Computed values

Formula & Symmetry & System & Theory & Result & experimental value \\
\hline
half-Heusler titanium nickel stannide & - & at 7.5 GPa & r2SCAN & lattice parameter a 5.812 Å; ρ$_{calc}$ 7.622 g cm⁻³; average nearest-neighbor distance 2.517 Å; smallest first-neighbour distance of titanium 2.517 Å; maximum distance from Ti to its first-shell neighbors 2.517 Å; ΔV/V -4.806 % & TiNiSn (AgAsMg type, F-43m) at ambient pressure: density 7.14 g/cm³ (powder, X-ray density); TiNiSn (half-Heusler, MgAgAs type, F-43m) at ambient pressure: a = 5.93 Å \\
FeSi-type AlPt & - & at 7.5 GPa & PBEsol & lattice parameter a 4.813 Å; ρ$_{calc}$ 13.23 g cm⁻³; average nearest-neighbor distance 2.570 Å; smallest first-neighbour distance of platinum 2.570 Å; maximum distance from Pt to its first-shell neighbors 2.582 Å; ΔV/V -3.353 % & AlPt (FeSi type, P213) at ambient pressure: a = 4.866 Å; AlPt (P213) at ambient pressure: density 12.8 g/cm³ (X-ray) \\
HfZr2NbN4 & P-6m2 & - & PBEsol & lattice parameter a 3.097 Å; lattice parameter c 10.90 Å; ρ$_{calc}$ 9.347 g cm⁻³; average nearest-neighbor distance 2.232 Å & - \\
BSb (boron antimonide) & #216 & - & PBEsol & lattice parameter a 5.234 Å; ρ$_{calc}$ 6.143 g cm⁻³; average nearest-neighbor distance 2.266 Å; mean interatomic distance between antimony and its 4 nearest neighbouring atoms 2.266 Å & - \\
NiAgCu2 & I4/mmm & - & PBEsol & lattice parameter a 3.725 Å; lattice parameter c 7.142 Å; ρ$_{calc}$ 9.840 g cm⁻³; average nearest-neighbor distance 2.580 Å & - \\
ZnO & F-43m & at 12 GPa & PBEsol & lattice parameter a 4.446 Å; ρ$_{calc}$ 6.150 g cm⁻³; average nearest-neighbor distance 1.925 Å; smallest first-neighbour distance of oxygen 1.925 Å; maximum distance from O to its first-shell neighbors 1.925 Å; ΔV/V -6.742 % & ZnO (hexagonal (6mm), P63mc) at ambient pressure: density 5.68 g/cm³ (single crystal); ZnO (zinc blende, F-43m) at ambient pressure: a = 4.463 Å \\
L12 AlZr$_{3}$ & - & - & PBEsol & lattice parameter a 4.329 Å; ρ$_{calc}$ 6.153 g cm⁻³; average nearest-neighbor distance 3.061 Å; smallest first-neighbour distance of zirconium 3.061 Å; maximum distance from Zr to its first-shell neighbors 3.061 Å & a = 4.372 Å (Cu3Au type), density 5.971 g/cm³ (X-ray density) \\
InP (indium monophosphide) & - & - & PBEsol & lattice parameter a 5.874 Å; ρ$_{calc}$ 4.779 g cm⁻³; average nearest-neighbor distance 2.543 Å & a = 5.86 Å (single crystal, 300 K), density 4.81 g/cm³ \\
wurtzite SiGe & - & +1.2% biaxial strain in the (0001) plane & r2SCAN & lattice parameter a 3.950 Å; lattice parameter c 6.433 Å; ρ$_{calc}$ 3.848 g cm⁻³; average nearest-neighbor distance 2.416 Å; smallest first-neighbour distance of germanium 2.416 Å; maximum distance from Ge to its first-shell neighbors 2.417 Å & - \\
half-Heusler PtTiGe & #216 & - & PBEsol & lattice parameter a 5.918 Å; ρ$_{calc}$ 10.11 g cm⁻³; average nearest-neighbor distance 2.563 Å & a = 5.935 Å (powder, diffraction) \\
ZnTe (zinc telluride) & - & - & PBEsol & lattice parameter a 6.068 Å; ρ$_{calc}$ 5.738 g cm⁻³; average nearest-neighbor distance 2.627 Å; mean interatomic distance between zinc and its 4 nearest neighbouring atoms 2.627 Å & a = 6.079 Å (diffraction), density 5.54 g/cm³ (zinc blende) \\
stishovite (SiO2) & P42/mnm & -2% uniaxial strain along [110] & PBEsol & lattice parameter a 4.152 Å; lattice parameter c 2.695 Å; ρ$_{calc}$ 4.296 g cm⁻³; average nearest-neighbor distance 1.768 Å; smallest first-neighbour distance of silicon 1.761 Å; maximum distance from Si to its first-shell neighbors 1.808 Å & unstrained SiO2 (stishovite, P42/mnm): a = 4.18 Å (296 K, X-ray diffraction), density 4.287 g/cm³ (calculated from cell) \\
Ca2PI & R-3m & at 8 GPa & PBEsol & lattice parameter a 4.056 Å; lattice parameter c 20.55 Å; ρ$_{calc}$ 4.050 g cm⁻³; average nearest-neighbor distance 2.815 Å; smallest first-neighbour distance of iodine 3.113 Å; maximum distance from I to its first-shell neighbors 3.113 Å & Ca2PI (R-3m) at ambient pressure: a = 4.31, c = 22.19 Å (diffraction) \\
AlB2-type TiB2 & P6/mmm & - & PBEsol & lattice parameter a 3.017 Å; lattice parameter c 3.185 Å; ρ$_{calc}$ 4.595 g cm⁻³; average nearest-neighbor distance 1.948 Å; smallest first-neighbour distance of boron 1.742 Å; maximum distance from B to its first-shell neighbors 1.742 Å & a = 3.025, c = 3.226 Å (X-ray powder diffraction), density 4.48 g/cm³ (bulk ceramic) \\
orthorhombic SiS2 & Ibam & +3.6% uniaxial strain along [100] & PBE+D3(BJ) & lattice parameter a 5.578 Å; b-axis length 9.248 Å; lattice parameter c 5.530 Å; ρ$_{calc}$ 2.147 g cm⁻³; average nearest-neighbor distance 2.142 Å; smallest first-neighbour distance of sulfur 2.142 Å & SiS2 (Ibam): a = 5.564 Å (structure determination, on the paper's own axes); unstrained SiS2 (Ibam): density 2020 kg/m³ (298 K) \\
AlBPSb & #156 & at 12 GPa & PBEsol & lattice parameter a 3.614 Å; lattice parameter c 6.151 Å; ρ$_{calc}$ 4.546 g cm⁻³; average nearest-neighbor distance 2.088 Å; smallest first-neighbour distance of phosphorus 1.931 Å; maximum distance from P to its first-shell neighbors 1.931 Å & - \\
parascandolaite (potassium trifluoromagnesate) & - & at 6 GPa & PBEsol & lattice parameter a 3.894 Å; ρ$_{calc}$ 3.386 g cm⁻³; average nearest-neighbor distance 2.108 Å; smallest first-neighbour distance of potassium 2.754 Å; maximum distance from K to its first-shell neighbors 2.754 Å; ΔV/V -6.661 % & KMgF3 (cubic perovskite, Pm-3m) at ambient pressure: a = 4.008 Å; KMgF3 (perovskite, Pm-3m) at ambient pressure: density 3.15 g/cm³ (single crystal, 293 K, bulk density) \\
Mg$_{3}$As$_{2}$ (trimagnesium diarsenide) & #12 & - & PBEsol & lattice parameter a 7.373 Å; b-axis length 4.264 Å; lattice parameter c 6.685 Å; ρ$_{calc}$ 3.520 g cm⁻³; average nearest-neighbor distance 2.664 Å; mean interatomic distance between arsenic and its 7 nearest neighbouring atoms 2.753 Å & Mg3As2 (cubic, Ia-3): density 3.148 g/cm³ (298 K) \\
NbAs (niobium monoarsenide) & #109 & at 5 GPa & PBEsol & lattice parameter a 3.415 Å; lattice parameter c 11.46 Å; ρ$_{calc}$ 8.344 g cm⁻³; average nearest-neighbor distance 2.581 Å; smallest first-neighbour distance of arsenic 2.581 Å; maximum distance from As to its first-shell neighbors 2.587 Å & NbAs (NbAs type, I41md) at ambient pressure: a = 3.452, c = 11.68 Å; NbAs (tetragonal, I41md) at ambient pressure: density 7.93 g/cm³ \\
SrGaSiH & P3m1 & +2.4% biaxial strain in the (0001) plane & PBEsol & lattice parameter a 4.249 Å; lattice parameter c 4.741 Å; ρ$_{calc}$ 4.176 g cm⁻³; perpendicular strain ε$_{⊥}$ along the (0001) normal -2.038 % & unstrained SrGaSiH (P3m1): a = 4.188, c = 5.003 Å (diffraction) \\
AlZrCN & R3m & - & r2SCAN & lattice parameter a 3.182 Å; lattice parameter c 15.03 Å; ρ$_{calc}$ 5.452 g cm⁻³; average nearest-neighbor distance 2.190 Å & - \\
NaCl-type strontium monotelluride & - & - & PBEsol & lattice parameter a 6.606 Å; ρ$_{calc}$ 4.958 g cm⁻³; average nearest-neighbor distance 3.303 Å; mean interatomic distance between strontium and its 6 nearest neighbouring atoms 3.303 Å & a = 6.66 Å (NaCl type, 298 K), density 4.83 g/cm³ (rock-salt) \\
CsCl-type ZnAu & - & at 20 GPa & PBEsol & lattice parameter a 3.020 Å; ρ$_{calc}$ 15.81 g cm⁻³; average nearest-neighbor distance 2.616 Å; smallest first-neighbour distance of gold 2.616 Å; maximum distance from Au to its first-shell neighbors 2.616 Å; ΔV/V -10.01 % & ZnAu (B2, Pm-3m) at ambient pressure: a = 3.12 Å \\
cubic Laves phase W$_{2}$Hf & - & +0.5% uniaxial strain along [111] & PBEsol & lattice parameter a 7.547 Å; ρ$_{calc}$ 16.88 g cm⁻³; average nearest-neighbor distance 2.818 Å; smallest first-neighbour distance of hafnium 3.123 Å; maximum distance from Hf to its first-shell neighbors 3.281 Å; average transverse strain -0.149 % & unstrained W2Hf (MgCu2 type, Fd-3m): a = 7.556 Å; unstrained W2Hf (Fd-3m): density 16.8 g/cm³ (approximate) \\